PBEsol gives Cr1 Ge1 V6 (Pm-3, no. 200) (+2.4% strain applied along the [001] axis) a mean atomic volume of 12.9 Å3/atom.

r2SCAN predicts that Ca1 Cu4 In1 (F-43m, no. 216) (biaxial ε∥ = +2%, (110) plane) has a mean atomic volume of 15.9 Å3/atom.

PBEsol predicts that Cd2 Hg3 Sn1 Te6 (Cm, no. 8) (P = 6 GPa) has a mean atomic volume of 25.4 Å3/atom.

rVV10 gives C8H18N2Te4 (C2/m) a mean atomic volume of 14.1 Å3/atom.

PBEsol gives monteponite (CdO) (biaxial ε∥ = +1%, (001) plane) a mean atomic volume of 13.0 Å3/atom. In experiments on unstrained CdO (Fm-3m), the volume is 12.94 Å³/atom (diffraction).

rVV10 predicts that C4H6Te4 (P21/c, no. 14) has a mean atomic volume of 15.7 Å3/atom.

r2SCAN predicts that Bi1 O2 Se1 Y1 (Cmcm, no. 63) has a mean atomic volume of 18.0 Å3/atom.

LDA predicts that Br2 Sn1 (Pnma, no. 62) has a mean atomic volume of 28.8 Å3/atom.

r2SCAN predicts that Ag1 Cu1 O3 P1 (Pc, no. 7) has a mean atomic volume of 14.9 Å3/atom.

HSE06 gives Ag2 Cl6 Na1 Sc1 (R3, no. 146) (P = 1.5 GPa) a mean atomic volume of 23.5 Å3/atom.

r²SCAN+D3(BJ) predicts that Ga1 In5 Se6 (Cm, no. 8) (biaxial ε∥ = +2%, (001) plane) has a mean atomic volume of 29.4 Å3/atom.

AM05 predicts that HfRuGe (Pnma) has a mean atomic volume of 16.1 Å3/atom.

r2SCAN gives B1 Mn1 Si1 (P21/m, no. 11) a mean atomic volume of 9.8 Å3/atom.

rVV10 predicts that 2H-TaSe2 (P63/mmc) (-1% uniaxial strain along [11-20]) has a mean atomic volume of 22.9 Å3/atom. In the lab, unstrained TaSe2 (P63/mmc) shows a volume of 21.58 Å³/atom (diffraction).

HSE06 gives Ag1 Au1 La2 O4 (P-1, no. 2) (-1% strain applied along the [010] axis) a mean atomic volume of 18.2 Å3/atom.

PBEsol predicts that hcp Fe (P63/mmc, no. 194) (120° spiral magnetic order) has a mean atomic volume of 9.8 Å3/atom. In experiments on Fe (Im-3m), the volume is 11.78 Å³/atom (298 K, diffraction).

r2SCAN gives ordered MgAs0.5P3.5 (P1, no. 1) (-2% strain applied along the [001] axis) a mean atomic volume of 19.9 Å3/atom.

MACE-MPA-0 (machine-learned potential) gives Cd2 Cu1 F8 Sr1 (Cmmm, no. 65) a mean atomic volume of 16.0 Å3/atom.

PBEsol predicts that As2 In7 N3 Sb2 (P1, no. 1) (P = 0.5 GPa) has a mean atomic volume of 22.8 Å3/atom.

optB86b-vdW gives Ag4 Ga3 Mg1 Sr2 (P-4m2, no. 115) a mean atomic volume of 22.3 Å3/atom.

PBEsol gives Ca2 Ga3 Mg1 Ni4 (P-4m2, no. 115) a mean atomic volume of 16.7 Å3/atom.

r2SCAN predicts that Ru5Al3 (Cmmm) (remark: not the ground state) has a mean atomic volume of 13.6 Å3/atom.

PBEsol gives Au1 Ga1 Zr1 (P63/mmc, no. 194) a mean atomic volume of 17.7 Å3/atom.

MACE-MPA-0 (machine-learned potential) predicts that Co3 Mo3 Pt2 (Pmm2, no. 25) has a mean atomic volume of 14.2 Å3/atom.

EAM (force field) predicts that Co4 Fe3 (R3, no. 146) has a mean atomic volume of 11.3 Å3/atom.

r²SCAN+D3(BJ) gives ordered ZrS0.2Se1.8 (P3m1, no. 156) a mean atomic volume of 25.2 Å3/atom.

PET-OMat-S (machine-learned potential) gives PbGe4SiN8 (I-4) (+0.8% uniaxial strain along [001]) a mean atomic volume of 12.3 Å3/atom.

PBEsol predicts that Pd1 Sn1 Ti6 (R-3, no. 148) has a mean atomic volume of 16.4 Å3/atom.

HSE06+D3 gives Xe (Fm-3m, no. 225) a mean atomic volume of 72.0 Å3/atom.

r2SCAN gives Zr2MoSb (P4/mmm) a mean atomic volume of 20.4 Å3/atom.

HSE06+D3 predicts that S4 Sn1 Te1 (P-1, no. 2) has a mean atomic volume of 24.4 Å3/atom.

r²SCAN+D3(BJ) predicts that C4H8N10O8 (P-1, no. 2) (biaxial ε∥ = +3%, (001) plane) has a mean atomic volume of 9.7 Å3/atom. In experiments on unstrained C4H8N10O8 (P-1), the volume is 9.79 Å³/atom (296 K, diffraction).